Simulation summary

CaAuAgGe2 [I-4m2] by DFT (r2SCAN) -> E_form -0.40 eV per atom
WTiZr2S8 (tungsten titanium zirconium sulfide) [C2/m, no. 12] by PET-MAD-S 1.6 (machine-learned potential) -> average volume per atom 21.2 Å3/atom
intermetallic RuPt3 [I4/mmm, no. 139], fixed RuIr3 cell by DFT (r2SCAN) -> room-temperature resistivity 8.1 μΩ-cm
In3AlP2As2 [Amm2, no. 38], under uniaxial strain of +1.5% in the [001] direction, other dimensions fixed by hybrid DFT (HSE06) -> calculated band gap 1.17 eV
intermetallic Ir2PtAl4 [R-3m, no. 166] by DFT (PBEsol) -> density of electronic states g(E) within roughly 0.2 eV on either side of the Fermi level 0.257 states/eV per atom, Hill shear modulus 92.38 GPa, Hill Young's modulus E_H 238.8 GPa, stiffness matrix element C11 333.5 GPa, stiffness matrix element C12 130.4 GPa, stiffness matrix element C13 126.7 GPa
intermetallic HfCoZn [Cmcm, no. 63], +1.5% [100] uniaxial strain by SevenNet-l3i5 (machine-learned potential) -> strain energy E_s 1.298 meV per atom, stress along the uniaxial loading direction (positive for tension) 1.853 GPa
TaZr2CN2 [I4mm, no. 107] by PET-OMAD-S (machine-learned potential) -> bulk modulus 255 GPa
calcium ferrite-type strontium indium oxide, -1.2% [001] uniaxial strain by DFT (PBEsol) -> softest optical mode frequency at q = 0 (negative if unstable) 69.32 cm^-1, ε_∞ (isotropic average) 4.673, orientationally averaged refractive index in the long-wavelength limit 2.162
CoSe [P63/mmc] by optB88-vdW -> average volume per atom 14.8 Å3/atom [measured: volume = 15.12 Å³/atom (diffraction)]
Ta2V2WMo [P4mm], on the lattice of Ta2V2WCr by DFT (PBEsol) (remark: without LO-TO splitting) -> highest phonon wavenumber at q = 0 (without LO–TO splitting) 310 cm^-1
intermetallic PdNi2AgIn2 [Cmmm, no. 65] by hybrid DFT (HSE06) -> bulk modulus 101 GPa
BaCa3S4 (barium calcium sulfide) [Cmmm, no. 65] by DFT (r2SCAN) -> ε_∞ (isotropic average) 4.588, orientationally averaged refractive index in the long-wavelength limit 2.142
intermetallic MoPt5 [P2/m, no. 10] by PET-OMAD-S (machine-learned potential) -> maximum zone-centre phonon frequency ω_max of the modelled cell 207.2 cm^-1
intermetallic Sc3Zr [Pm-3m, no. 221] by rev-vdW-DF2 (remark: doubtful) -> mean magnitude of the group velocity on the Fermi surface 2.011 10⁵ m/s
intermetallic NiCu4 [I4/m, no. 87] by DFT (PBEsol) -> density of electronic states g(E) within roughly 0.2 eV on either side of the Fermi level 0.428 states/eV per atom
InAl3PAs3 [Pmm2, no. 25] by PET-OMat-S (machine-learned potential) -> average volume per atom 24.2 Å3/atom
GeTe3 [P4/mmm, no. 123] by DFT (r2SCAN) (remark: without LO-TO splitting) -> highest phonon wavenumber at q = 0 (without LO–TO splitting) 158 cm^-1
Zr2As [I4/mmm], +2% uniaxial strain along [001] by DFT (r2SCAN) -> lattice parameter a 3.924 Å, c 15.53 Å, D_calc 7.150 g/cc, mean nearest-neighbour distance 2.811 Å, distance from zirconium to the closest atom in its first coordination shell 2.775 Å, d_max from Zr to its first coordination shell 2.896 Å
IrRh3 [I4/mmm] by r²SCAN+rVV10 -> E_form -0.02 eV per atom
HfTaNbC3 (hafnium tantalum niobium carbide) [P4mm, no. 99] by DFT (PBEsol) -> room-temperature resistivity 24.3 μΩ-cm
Al2SnSe (aluminum tin selenide) [I-42d, no. 122] by evGW0@r²SCAN -> calculated lowest direct bandgap 1.857 eV
intermetallic Nb2W5 [R-3m, no. 166] by r²SCAN+SOC -> density of electronic states g(E) within roughly 0.2 eV on either side of the Fermi level 0.378 states/eV per atom
SrAgRhH6 (strontium silver rhodium hydride) [F-43m, no. 216] by DFT (r2SCAN) -> electron band mass 0.57 m_e
intermetallic LiInMn2Sn2 [Imma, no. 74] by MACE-MPA-0 (machine-learned potential) -> Debye temperature (elastic) 182.7 K
barium carbonate (BaCO3) [R3m, no. 160], biaxially strained by -1% in the (0001) plane by r²SCAN+rVV10 (remark: doubtful: it relaxed to a cell whose proportions differ from the given one's by over 8%) -> average volume per atom 14.4 Å3/atom [measured: unstrained BaCO3 (Pnma): volume = 15.19 Å³/atom (diffraction)]
WN2 [P-6m2], +2.4% biaxial strain in the (10-10) plane, other dimensions held by WC -> strain energy E_s 31.97 meV per atom, average of the two in-plane principal stresses (tension taken as positive) 21.42 GPa
indium metal (In) [Cmcm, no. 63] by BEEF-vdW (remark: doubtful) -> mean magnitude of the group velocity on the Fermi surface 13.39 10⁵ m/s
LiGeP2 [I-42d] by MACE-MPA-0 (machine-learned potential) (remark: without LO-TO splitting) -> highest phonon wavenumber at q = 0 (without LO–TO splitting) 359 cm^-1
Pb2CdSe3 (lead cadmium selenide) [P-3m1, no. 164] by DFT (LDA) -> E_form -0.49 eV per atom
In2Ga3P3As2 [R3m, no. 160], under biaxial strain of +1.5% in the (11-20) plane, other dimensions fixed by DFT (PBEsol) (remark: without LO-TO splitting) -> highest phonon wavenumber at q = 0 (without LO–TO splitting) 346 cm^-1
intermetallic CoNiAg [I4mm, no. 107] by PET-OMat-S (machine-learned potential) -> E_form 0.23 eV per atom
intermetallic Zr2VMo2 [R-3m, no. 166], fixed Ti2VMo2 cell by SCAN+rVV10 -> density of electronic states g(E) within roughly 0.2 eV on either side of the Fermi level 0.930 states/eV per atom